the reactant complex of the gas-phase protolysis W(CH3)6 + HCOOH → W(HCOO)(CH3)5 + CH4, singlet
functional: ωB97X-D3(BJ)
W-C internuclear distance for the bond broken in going from reactants to products: 2.23 Å
Mayer bond order of the reaction's scissile W–C bond: 1.04
H-O internuclear distance for the bond broken in going from reactants to products: 0.98 Å
Mayer bond order of the reaction's scissile H–O bond: 0.90
W–O separation for the bond created by the reaction: 2.43 Å
Mayer bond order of the W–O bond formed in the reaction: 0.26

indium gallium oxide (amorphous, 1 In per 2 Ga), O atom (bonded to 2 In and 2 Ga; 3.65 Å from the defect) at an O vacancy (charge +2; the missing O was bonded to 1 In and 2 Ga; nearest metals Ga at 2.1 Å, In at 2.1 Å, Ga at 2.2 Å, Ga at 2.6 Å and Ga at 3.4 Å)
functional: HSE06 on r²SCAN geometries
remark: such values missed their lab check; a learned potential made the glass; the sign means little, as η is near 1
¹⁷O quadrupolar coupling constant C_Q: -1.51 MHz

threefold-coordinated Si defect (bonded to three Si) to which S is added, near the interface of HfO2 on (001)-oriented Si, interface 1 (HfO2 on the upper Si(001) face), 0.6 Å into the Si
functional: HSE06
remark: one site in one model; the passivant also bonds to other atoms; the defect moves or rebonds away from this site
M_tot (spin) for charge state 0: 1 μB
distance from the S atom to its nearest bonded neighbor, Si, in the 0 charge state: 2.129 Å
IAO charge of the S atom, charge state 0: -0.39 e
max. Hirshfeld spin per atom (Si, q = 0): 0.51 μB

α-cristobalite SiO2(101) surface with 4.9 single silanol groups per nm², C atom (in a molecule with no bond to the surface; bonded to O and 2 C; one of 4 alike) of intact adsorbed Ni(acac)2, adsorbed at an areal density of 0.61/nm²
functional: r²SCAN ΔSCF on r²SCAN+rVV10 geometries
remark: not checked against measurements
initial-state part of the C 1s shift (relative to C bonded to O and 2 C in gaseous Ni(acac)2): 1.19 eV

c-indium sesquioxide, gallium-vacancy pair (Ga_In–V_In), In sites with 6 O ligands, mean bond length 2.19 Å, and 6 O ligands, mean bond length 2.19 Å, net spin moment 1 μB when the charge is 0 and 0 μB when it is -1
functional: HSE06
remark: a lower electronic state was found; the host also self-traps holes; such values missed their lab check
free-to-bound emission linewidth at 0 K (hole capture in charge state -1): 0.49 eV

C [Fd-3m], Cd on C's site, charge 0, spin 1, about C3v symmetry, nucleus: C with 3 C at 1.48 to 1.50 Å and 1 Cd at 1.92 Å, with the most spin, mean of 3 alike
functional: HSE06
isotropic ¹³C hyperfine coupling constant: 28.1 MHz
dipolar ¹³C hyperfine coupling constant T (A∥ = a_iso + 2T): 24.3 MHz
site spin magnetisation (Voronoi-cell integration): 0.394 electrons
PAW-sphere s spin population of the atom: 0.016 electrons
PAW-sphere p spin population of the atom: 0.265 electrons

one Zr atom on a free-standing h-BN sheet, one layer thick, with a 21.8° grain boundary built from 5-7 dislocation cores with N-N bonds
functional: rev-vdW-DF2 on r²SCAN+rVV10 geometries
remark: the same calculation in r2SCAN+rVV10 missed its lab check
binding strength at the deepest site, measured from the isolated atom (positive if bound): 4.62 eV
most favorable site energy, adatom on the perfect sheet as reference: -3.53 eV

hydroxylated monoclinic HfO2(-111), with 2.3 terminal OH and 2.3 bridging OH per nm², surface Hf atom (bonded to 6 O, and to O of the adsorbate; 1.8 Å below the adsorbate-free surface's top heavy atom; one of 2 alike) beside reacted 2,2,6,6-tetramethyl-3,5-heptanedione (enol) (split into C11H19O2 (on Hf) and H (on O)), coverage 0.57 per nm²
functional: r²SCAN on r²SCAN+rVV10 geometries
remark: other products may be lower
Bader charge on Hf in the ground state: 2.68 e
final-state Bader charge of Hf, including the core-hole charge: 2.83 e

gaseous Zr(NEtMe), name: (ethylmethylamido)zirconium
functional: binary-encounter-Bethe (BEB) theory on G0W0 levels//ωB97X-D3(BJ)
remark: not checked against measurements; a ground state's spin is unsure
Maxwellian-averaged ionization rate coefficient at an electron temperature of 2 eV: 4.4e-15 m³/s
Maxwellian-averaged ionization rate coefficient at an electron temperature of 3 eV: 1.7e-14 m³/s
Maxwellian-averaged ionization rate coefficient at an electron temperature of 5 eV: 5.8e-14 m³/s
Maxwellian-averaged ionization rate coefficient at an electron temperature of 10 eV: 1.9e-13 m³/s

reactant-side complex (gas-phase oxidative addition, PtCl2(CO) + HBr → PtHBrCl2(CO)), spin-zero state
functional: ωB97X-D3(BJ)
Br-H internuclear distance for the bond broken in going from reactants to products: 1.44 Å
Mayer bond order of the reaction's scissile Br–H bond: 0.92
Pt–Br separation for the bond created by the reaction: 2.50 Å
Mayer bond order of the Pt–Br bond formed in the reaction: 0.46
Pt–H separation for the bond created by the reaction: 2.93 Å
Mayer bond order of the Pt–H bond formed in the reaction: 0.00

bare rutile-type SnO2(110), band of the symmetric Hf-O stretch of O bonded to Hf and two Sn (mixed with the skeletal bend at Sn bonded to six O; one mode per cell) at the reacting site after the step HfCl4 → HfCl3* + Cl*, cell area 1.3 nm²
functional: PBEsol
remark: not checked against measurements; the product may have lower forms; rough, from few k-points
sum of the two in-plane components of the infrared intensity per cell: 56 km/mol

Zr [P63/mmc], interstitial C, under 1 bar each of CH4 and H2, if no compound forms
functional: RPBE on rescaled r²SCAN geometries
remark: the same calculation in r2SCAN missed its lab check on heats of solution; beyond the dilute limit, so only a formal value
log10 of the carbon solubility (atoms per host atom) at 100 °C: 14.8
log10 of the carbon solubility (atoms per host atom) at 400 °C: 10.6
log10 of the carbon solubility (atoms per host atom) at 800 °C: 8.8

solid Pd(C12H28NP2Te2)2 (C12H28NP2Te2 has SMILES CC(C)P(=[Te])(N=P([Te-])(C(C)C)C(C)C)C(C)C), molecular crystal in the P-1 structure, primitive cell of 1 formula unit
functional: rev-vdW-DF2
remark: this method missed its lab check on differences between like compounds; melting and decomposition are ignored; this method overstates metal-organics' vapor pressures, on average over tenfold; a very soft mode may overstate the entropy and pressure; this functional's sublimation energies depend on the pseudopotentials
vapour pressure at 25 °C expressed as log₁₀(p/Pa): -19.4
vapour pressure at 350 °C expressed as log₁₀(p/Pa): 1.1
vapour pressure at 400 °C expressed as log₁₀(p/Pa): 2.4
vapour pressure at 450 °C expressed as log₁₀(p/Pa): 3.6
sublimation point at 1 Torr: 662 K

HfOsP [P-62m, #189]
functional: r2SCAN
remark: the lattice has imaginary phonons at 295 K in one or more functionals
a: 6.3829 Å
c-axis lattice parameter: 3.8337 Å
expt.: a = 6.417, c = 3.792 Å (powder X-ray diffraction)

OH-terminated bixbyite Y2O3(111) with a bridging OH density of 3.1 nm⁻², surface O atom (bonded to H and 3 Y; 0.6 Å below the adsorbate-free surface's top heavy atom) beside reacted HCOOH (split into CHO2 (on Y) and H (on O)), adsorbed at an areal density of 0.52/nm²
functional: HSE06 ΔSCF on r²SCAN+rVV10 geometries
remark: its lab check passed, but had no case like this; other products may be lower
BE(O 1s) relative to E_vac of the surface prior to adsorption (single-line experimental calibration): 535.72 eV
O 1s binding energy shift relative to the substrate peak: 2.91 eV

first-order saddle point on the gas-phase protolysis pathway from WOF4 + PH3 to WO(PH2)F3 + HF, singlet PES
functional: ωB97X-D3(BJ)
H···F separation in the nascent bond: 1.24 Å
Mayer bond order (MBO) of the H–F bond being formed: 0.35

a-InGaZnO (In:Ga:Zn = 3:2:1), O atom (bonded to 1 In and 2 Ga; 2.59 Å from the defect) at an O vacancy (charge 0; the missing O was bonded to 3 In and 1 Ga; nearest metals In at 1.9 Å, In at 2.1 Å, In at 2.4 Å, Ga at 2.4 Å and Ga at 3.7 Å)
functional: LAK on r²SCAN geometries
remark: such values missed their lab check; a learned potential made the glass; it may ionize in a larger cell
¹⁷O quadrupolar coupling constant C_Q: 4.67 MHz

monoclinic (P21/c) ZrO2 with Nd on 6.25% of the cation sites and compensating vacancies on 1.56% of the O sites, clamped to the polar phase's (001) plane at 0% biaxial strain, in its own lowest orientation, one quasi-random Zr30Nd2O63 cell
functional: HSE06 on r²SCAN+rVV10 geometries
remark: not checked against measurements
energy relative to the polar orthorhombic Pca2_1 film: -31.5 meV per formula unit

an O vacancy with added F near the interface of SiO2 on the polar faces of 4H-SiC, 2.6 Å into the amorphous SiO2 from interface 1, the Si face, (0001), of 4H-SiC against SiO2
functional: HSE06
remark: one site in one model; the passivant doesn't stay bonded at the defect; a nearby site is lower; a lower state of another sort isn't counted; not checked against measurements
fluorine binding energy (positive when bound, relative to the free atom) for a charge-conserving reaction at q = 0: 4.77 eV

indium zinc oxide (amorphous, 2 In per 1 Zn), O atom (bonded to 2 In and 1 Zn; 3.56 Å from the defect) at interstitial H (charge +1; as a hydroxyl; nearest metals In at 2.5 Å, In at 2.6 Å, Zn at 2.7 Å, In at 2.8 Å and Zn at 2.9 Å)
functional: HSE06 on r²SCAN geometries
remark: such values missed their lab check; a learned potential made the glass
¹⁷O quadrupolar coupling constant C_Q: 3.87 MHz

disilicon dinitride oxide [Cmc21, #36], vanadium-for-silicon substitution, charge 0, spin 1/2, about C1 symmetry, nucleus: Si with 1 O at 1.62 Å and 3 N at 1.71 to 1.73 Å, 3.07 Å from the atom with the most spin
functional: r²SCAN on HSE06 geometries
site spin magnetisation (Voronoi-cell integration): 0.003 electrons

indium zinc oxide (amorphous, 1 In per 2 Zn), O atom (neighbours In at 2.05 Å (which has 4 O), In at 2.15 Å (5 O), In at 2.27 Å (5 O); 2.35 Å from the defect) at an O vacancy (charge +2; the missing O was bonded to 2 In and 2 Zn; nearest metals Zn at 2.2 Å, In at 2.5 Å, Zn at 2.6 Å, In at 2.6 Å and Zn at 3.3 Å)
functional: HSE06 on r²SCAN geometries
remark: such values missed their lab check; a learned potential made the glass
¹⁷O quadrupolar coupling constant C_Q: 5.85 MHz
asymmetry parameter of the nuclear quadrupole interaction: 0.14

F-passivated 2×1 Si(100) surface with each dimer atom capped by a single F, one impact of a neutral 35 eV Ar atom, perpendicular impact 0.1 Å from the topmost atom (F), trajectory 0.11 Å from F at +1.5 Å relative to the top and 0.60 Å from Si at the top, substrate T = 0 K, depth referenced to the highest host atom, negative values above it
functional: r²SCAN molecular dynamics
remark: one trajectory, not a mean
projectile depth in the 66.1 fs snapshot: -1.72 Å
projectile depth in the 105 fs snapshot: -1.29 Å
projectile depth in the 188.7 fs snapshot: -1.09 Å
projectile depth in the 272.4 fs snapshot: -1.55 Å
projectile depth in the 353.4 fs snapshot: -2.40 Å
projectile depth in the 437.4 fs snapshot: -3.43 Å

amorphous As2Se3, one triplet O2 molecule, at one cell's bottleneck, centred 2.51 Å from the nearest atom of the undisturbed glass, closest contact O to As 2.64 Å
functional: r²SCAN on r²SCAN+rVV10 geometries
remark: not checked against measurements; a learned potential made the glass; the search can miss sites where the gas takes an electron or reacts; what the saddle joins is unconfirmed; the barrier is only a lower bound for its path
permeation barrier (highest point on the lowest-barrier path through the glass, relative to the free gas): 1.11 eV
diffusion activation energy E_D (maximum along the most favourable pathway through the glass, measured from the most stable site): 0.99 eV

amorphous SrTiO3 network, reaction Ti-O + H2 → Ti-H + H-O of one molecule with one Ti-O bond, product, at a typical 1.99 Å Ti–O bond, attacked Ti bonded to 5 O, leaving O to 2 Ti and 2 Sr at 86°, 97° and 101° to the bond
functional: r²SCAN+rVV10
remark: a learned potential made the glass; other bonds change too; reducing the cations instead may be far more favourable
net Bader charge of the titanium atom under attack: 2.17 e
Bader charge q(O) of the leaving atom: -1.34 e
Bader charge of the molecule's attacking hydrogen: -0.58 e
q_Bader(transferred H): 0.62 e

cubic scandium(III) oxide, magnesium-for-scandium substitution (Mg_Sc), Sc sublattice position coordinated by 6 O atoms, mean separation 2.12 Å, total spin magnetization 1 μB (charge state 0), 0 μB (charge state -1), metastable state of the 0 defect
functional: HISS + one-dimensional multiphonon theory with HSE06 coupling
remark: the same atoms are lower as another defect; from an extrapolated curve; near or past the s-wave limit, so it only shows fast capture; such values missed their lab check badly, and real capture can be far faster
hole capture cross-section σ_p at 300 K via direct multiphonon emission, defect charge q = -1 before capture: 2.2e-13 cm²

Pb-doped rutile TiO2 with 1 Pb replacing Ti and 2 interstitial H per 16 formula units, lowest-energy configuration in the search, zero-stress geometry, symmetry P1, a ≤ b along the parent rutile axes
functional: PBEsol
remark: the same calculation in r2SCAN+rVV10 missed its lab check; the rutile cell can't hold a distortion that may lower it; the cell is polar, so this may be a frozen ferroelectric's response; the gap is narrow, which makes responses unsure; undoped rutile TiO2 comes out much too soft
a-axis soft-mode contribution normalized to the a-axis ionic dielectric constant: 0.21
soft-mode fraction of the ionic dielectric constant along b: 0.12
Δε_soft/ε_ion along c: 0.30

β-Si3N4(0001) (NH2: 6.0/nm², NH: 6.0/nm²), reaction N-H* + B(OEt)3 → N-B(OEt)2* + EtOH (first ligand exchange), 1.50 nm² supercell
functional: HSE06-D3(BJ)//r²SCAN+rVV10 with a ωB97M-V cluster correction
remark: r2SCAN+rVV10 missed its lab check on barriers
barrier height ΔE‡ referenced to the adsorbed reactant state: 1.39 eV
barrier height measured from the separated reactants: 0.63 eV
ΔE‡_rev (adsorbed products → TS): 1.03 eV
effective barrier with desorption included (largest climb from any state to a later one along the reaction path): 1.39 eV

amorphous In-Ga-Zn oxide (In:Ga:Zn = 5:1:3), O atom (bonded to 3 In and 1 Zn; 3.12 Å from the defect) at interstitial H (charge -1; as a hydroxyl; nearest metals Zn at 2.3 Å, In at 2.6 Å, Ga at 2.8 Å, In at 2.9 Å and Zn at 3.0 Å)
functional: HSE06 on r²SCAN geometries
remark: such values missed their lab check; a learned potential made the glass; it may ionize in a larger cell; metals trap two of the electrons, and in HSE06 such forms are almost never as stable as charge +1
¹⁷O quadrupolar coupling constant C_Q: -2.11 MHz

2-atom Bi cluster on the bare TiC(100) surface, lowest-energy geometry found, no chemical reaction with the support
functional: RPBE
remark: the same calculation in r2SCAN+rVV10 missed its lab check
energy gain per atom on clustering of isolated adatoms (positive if clustering is favourable): 0.52 eV
E_detach (one atom to an isolated adatom): 1.03 eV
energy released per atom on forming the adsorbed cluster from free gas-phase atoms (positive if exothermic): 2.17 eV

trinickel aluminide [Pm-3m, #221], nitrogen at an interstitial site (N_i), preferred site, N with 6 Ni nearest neighbors, NH3 as N source and H2 as by-product
functional: PBEsol on rescaled r²SCAN geometries
remark: not checked against measurements; run without spin, though r2SCAN would give the crystal moments
solution energy E_sol excluding zero-point energy: 0.58 eV
zero-point-corrected dissolution energy (zero-point term from r²SCAN): 0.19 eV

Al2O3 bulk [R-3c], etch reaction 1/2 Al2O3(s) + 3 HCl(g) + en(g) → AlCl3(en)(g) + 1.5 H2O(g) (en = ethylenediamine)
functional: r²SCAN+rVV10
overall ΔE per removed atom: -0.53 eV